DFT results

r2SCAN+rVV10 gives GeTa₂O₇ in P2/c, No. 13 a volume of 12 Å³/atom. When ScN (Fm-3m) is measured, the formation enthalpy is -68 kcal/mol (298 K). r²SCAN predicts that layered hexagonal ScN has a formation energy of -2.1 eV/atom. r²SCAN predicts that the hafnium boride Hf₂B in I4/mcm, No. 140 has a magnetic moment of 0.0 μB/atom. r2SCAN+U predicts that CoGaGeO₅ in Pnnm, No. 58 has a volume of 12 Å³/atom. r²SCAN gives intermetallic Nb₅Fe₃ in Im3̄m, No. 229 a shear modulus of 61 GPa and a Young's modulus of 162 GPa. r2SCAN+rVV10 predicts that the vanadium tin arsenide VSnAs₂ in P6₃/mmc, No. 194 (remark: the magnetic order is undecided) has a largest atomic moment of 0.87 μB, a magnetisation of 0.00 T, a size of the spin polarisation at Fermi level of 0.00 % and a lead of parallel spins over the best other order of -3 meV per magnetic atom. r²SCAN predicts that intermetallic Os₂Be₁₇ in R3̄m, No. 166 has a formation energy of -0.1 eV/atom. r2SCAN+U predicts that the lithium tungsten technetium oxide Li₂WTcO₆ in R3, No. 146 has a largest atomic moment of 1.57 μB, a magnetisation of 0.00 T and a lead of parallel spins over the best other order of -55 meV per magnetic atom. the learned potential PET-OMATPES, at its own relaxed structure and not DFT's gives intermetallic Hf₂VNi₃ in P6₃/mmc, No. 194 a volume in a learned potential, at its own relaxed structure of 14.07 Å³ per atom, a formation energy in a learned potential, at its own relaxed structures of -0.364 eV per atom and an energy above rivals in a learned potential, at its own relaxed structures of 71 meV per atom. r2SCAN+rVV10 gives LaCu3O2(CO3) in Pmn21 a volume of 16 Å³/atom. r²SCAN predicts that CaCuMgVSe4 in P21/m has a density of 4.84 g/cm³, an energy above competing phases of 75 meV/atom, a cohesive energy of 4.06 eV/atom and a states at Fermi level of 0.07 per eV per atom. HSE predicts that the magnesium chromium vanadium sulfide Mg₂Cr₃VS₈ in R3̄m, No. 166 has a calculated band gap of 2.0 eV. r²SCAN predicts that In₄C₄PH₁₂ClF₁₂ in Cm, No. 8 has a volume of 11 Å³/atom. r²SCAN gives the barium manganese scandium sulfide BaMnSc₂S₅ in Pnnm, No. 58 a magnetic moment of 0.0 μB/atom. r²SCAN predicts that V4SiS8 in F-43m (remark: the magnetic order is undecided) has a magnetic moment of 0.0 μB/atom. r²SCAN predicts that intermetallic ScMoBe₄ in P6₃/mmc, No. 194 has a magnetic moment of 0.0 μB/atom. r2SCAN+rVV10 gives Y₂SbO₅ in P1, No. 1 a density of 5.78 g/cm³, an energy above competing phases of 70 meV/atom and a cohesive energy of 6.29 eV/atom. HSE gives Li₂GeIrO₆ in P2/c, No. 13 a calculated least direct gap of 1.72 eV. r²SCAN predicts that ZrTiMn4 in R3m has a largest atomic moment of 3.06 μB, a magnetisation of 0.50 T and a size of the spin polarisation at Fermi level of 36 %. r²SCAN gives the iron gallium germanide FeGaGe₂ in C2/m, No. 12 (remark: the magnetic order is undecided) a largest atomic moment of 2.33 μB, a magnetisation of 0.00 T and a size of the spin polarisation at Fermi level of 0.00 %. As measured, MnO (Fm-3m) has a volume of 10.99 Å³/atom (diffraction). r2SCAN+U predicts that MnO in P63/mmc has a volume of 11 Å³/atom. r²SCAN predicts that the calcium titanium telluride CaTi₂Te₅ in Cm, No. 8 has a calculated band gap of 0.0 eV. r²SCAN gives Ba₃SrZr₂Re₂O₁₂ in Pn3̄m, No. 224 a calculated band gap of 0.4 eV. r2SCAN+rVV10 predicts that the lanthanum hafnium arsenide LaHf₃As₄ in Pbam, No. 55 has a volume of 22 Å³/atom.